DFT results

skutterudite CoAs3 [Im-3, No. 204] by HSEsol => orientation-averaged shear modulus G 107 GPa, Young's modulus (isotropic average) 255 GPa, Poisson's ratio of a randomly oriented polycrystal 0.191, C11 301 GPa, C12 55.9 GPa, C13 55.9 GPa
tetragonal CuB2O4 [I-42d, No. 122] by PBE0 => Cu spin moment 0.77 μB
cubic K [Im-3m, No. 229] by RPBE => longitudinal velocity of sound 2.40 km/s, shear-wave speed 1.18 km/s, θ_Debye 84.7 K [lab value: longitudinal speed of sound = 2.23 km/s (298 K), transverse speed of sound = 1230 m/s, or 1.23 km/s (at 12 MHz), Debye temperature = 91 K (calorimetric, limit T to 0 K)]
tetragonal Hf3Ge2 [P4/mbm, No. 127] by r2SCAN meta-GGA => unit-cell parameter a 7.110 Å, cell length c 3.696 Å [lab value: a = 7.06, c = 3.72 Å (U3Si2 type)]
monoclinic KClO3 [P21/m, No. 11] by vdW-DF-cx => heat of formation -0.83 eV per atom [lab value: formation enthalpy = -397.7 kJ/mol (298.15 K, National Bureau of Standards evaluation of thermochemical measurements)]
MnP-type IrSi [Pnma, No. 62] by revTPSS => net magnetic moment μ 0.00 μB/atom
orthorhombic Cr3C2 [Pnma, No. 62] by DFT-LDA => net magnetic moment μ 0.00 μB/atom
tetragonal AuI [P42/ncm, No. 138] by DFT (PBE) => heat of formation -0.07 eV per atom [lab value: formation enthalpy = 0 eV/atom (298 K)]
α-VAg3O4 by r2SCAN meta-GGA => heat of formation -1.26 eV per atom
β-Ga2Se3 [Cc] by r2SCAN+rVV10 => heat of formation -0.69 eV per atom [lab value: Ga2Se3 (phase not stated): formation enthalpy = -406 kJ/mol (298 K, emf cell)]
monoclinic MoF5 [C2/m, No. 12] by r2SCAN-L => cell volume per atom 14.5 Å³ per atom [lab value: volume = 14.65 Å³/atom (diffraction)]
marcasite-type RuP2 [Pnnm] by MS2 => calculated VBM–CBM gap 0.74 eV [lab value: optical gap = 0.8 eV (298 K)]
NaCl-type YbS by rVV10 => orientation-averaged shear modulus G 50.4 GPa, Young's modulus (isotropic average) 120 GPa, Poisson's ratio of a randomly oriented polycrystal 0.194, C11 169 GPa, C12 13.9 GPa, C13 13.9 GPa
spinel Fe2MnO4 [Fd-3m, No. 227], structure optimized with r2SCAN+U by r2SCAN with its own U and V => Fe spin moment 4.06 μB [lab value: ordered moment = 4.6 μB (spinel, for Fe, 4.2 K, octahedral B-site average, about 90% Fe, rest Mn, neutron diffraction)]
chalcopyrite CdGeAs2 [I-42d], on the r2SCAN+rVV10 structure by PBE0 => calculated minimum direct band gap 1.07 eV [lab value: band gap = 0.53 eV]
orthorhombic Li2GeO3 [Cmc21, No. 36] by revPBE+D3 (remark: without LO-TO splitting) => top zone-centre optical mode 784 1/cm
calcite CaCO3 [R-3c, No. 167] by BLYP => high-frequency dielectric constant 2.68 [lab value: electronic permittivity = 2.683 (calcite, in the basal plane, extrapolated from visible refractive index, refractive index dispersion)]
AlB2-type UB2 by r2SCAN meta-GGA => cell volume per atom 11.1 Å³ per atom [lab value: volume = 11.28 Å³/atom (diffraction)]
cubic LiH [Fm-3m, No. 225] by vdW-DF3-opt2 => longitudinal velocity of sound 10.6 km/s, shear-wave speed 7.28 km/s, θ_Debye 1179 K [lab value: longitudinal speed of sound = 10.67 km/s (polycrystal, 298 K, 6Li isotope, ultrasound), transverse speed of sound = 6.83 km/s (polycrystal, 298 K, 7Li isotope, Voigt average of single-crystal constants, ultrasound), Debye temperature = 1190 K (calorimetric, 7Li isotope, low-temperature value)]
monoclinic Sn4Ni3 [C2/m, No. 12] by HSE06 hybrid DFT => orientation-averaged shear modulus G 55.0 GPa, Young's modulus (isotropic average) 142 GPa, Poisson's ratio of a randomly oriented polycrystal 0.293, C11 204 GPa, C12 79.0 GPa, C13 66.7 GPa [lab value: shear modulus = 50 GPa (293 K, from Young's modulus and Poisson's ratio measured in compression), Young's modulus = 133.3 GPa (monoclinic), Poisson's ratio = 0.33 (298 K)]
A15 AuTi3 by PET-OMat (a learned potential that was trained on PBE), at its own relaxed structure and not DFT's => cell volume per atom 16.6 Å³ per atom [lab value: volume = 16.54 Å³/atom (diffraction)]
skutterudite IrSb3 by BEEF-vdW => longitudinal velocity of sound 4.33 km/s, shear-wave speed 2.54 km/s, θ_Debye 280 K [lab value: longitudinal speed of sound = 4675 m/s (skutterudite, 298 K, ultrasonic), transverse speed of sound = 2717 m/s (skutterudite, 298 K, ultrasonic), Debye temperature = 303 K (skutterudite)]
alpha-NaSbS2, r2SCAN-optimized structure by r2SCAN0 => calculated minimum direct band gap 2.35 eV [lab value: NaSbS2 (alloy, Fm-3m): smallest direct gap = 2.0 eV (film, optical absorption)]
CaCl2-type CaBr2 [Pnnm, No. 58] by HSE06 hybrid DFT => calculated VBM–CBM gap 5.85 eV
monoclinic Li2SO4·H2O [P21, No. 4] by revPBE => unit-cell parameter a 5.670 Å, b-axis lattice constant 5.022 Å, cell length c 8.432 Å, β 107.35 ° [lab value: a = 5.448, b = 4.834, c = 8.141 Å (single crystal, 90 K, single-crystal X-ray diffraction, on the paper's own axes)]
tetragonal ZrSiS [P4/nmm, No. 129] by OFR2 (remark: the same as without the splitting, since it is a metal in OFR2) => highest zone-centre mode frequency (LO/TO splitting included) 345 1/cm
Mg2Si [Fm-3m] by optB88-vdW => heat of formation -0.21 eV per atom [lab value: formation enthalpy = -63.59 kJ/mol, or -0.2197 eV/atom (cubic)]
sillenite TiBi12O20 by r2SCAN, corrected for spin-orbit coupling => heat of formation -1.33 eV per atom
Cr2O3 [R-3c], on the r2SCAN structure by HSE06 hybrid DFT (remark: on the structure from r²SCAN, of the electrons alone, at long wavelengths) => index of refraction (n) 2.29, birefringence magnitude 0.0448 [lab value: refractive index = 2.5 (eskolaite, approximate value)]
tetragonal MoVO5 [P4/n, No. 85] by HSE06 hybrid DFT => heat of formation -2.22 eV per atom
orthorhombic Ho2Ba3P4S16 [Pbcn, No. 60], r2SCAN-optimized structure by HISS (remark: 4f levels left out) => calculated minimum direct band gap 3.88 eV
CdCl2-type CoCl2 [R-3m, No. 166] by BLYP (remark: it relaxed far from the starting structure) => unit-cell parameter a 3.649 Å, cell length c 29.403 Å [lab value: a = 3.553, c = 17.41 Å (CdCl2 type, 298 K)]